DFT results

Q: What does MACE-MPA-0+D3(BJ) (machine-learned potential) give for MgGe<sub>3</sub>O<sub>7</sub> (#5)?
A: The lowest optical phonon at the zone centre (negative if imaginary) is -122.8 cm⁻¹.

In the lab, Ti3Rh5 (Pbam) shows a = 5.36, b = 10.42, c = 4.08 Å (diffraction, on the paper's own axes).
Q: What does DFT (r2SCAN) give for Ti<sub>3</sub>Rh<sub>5</sub> (#55)?
A: The lattice constant a is 5.374 Å, the lattice constant b is 10.42 Å, the lattice constant c is 4.111 Å, the density is 9.489 g/cm³, the mean distance to the nearest neighbour is 2.559 Å and the shortest distance from Rh to its first shell of neighbours is 2.518 Å.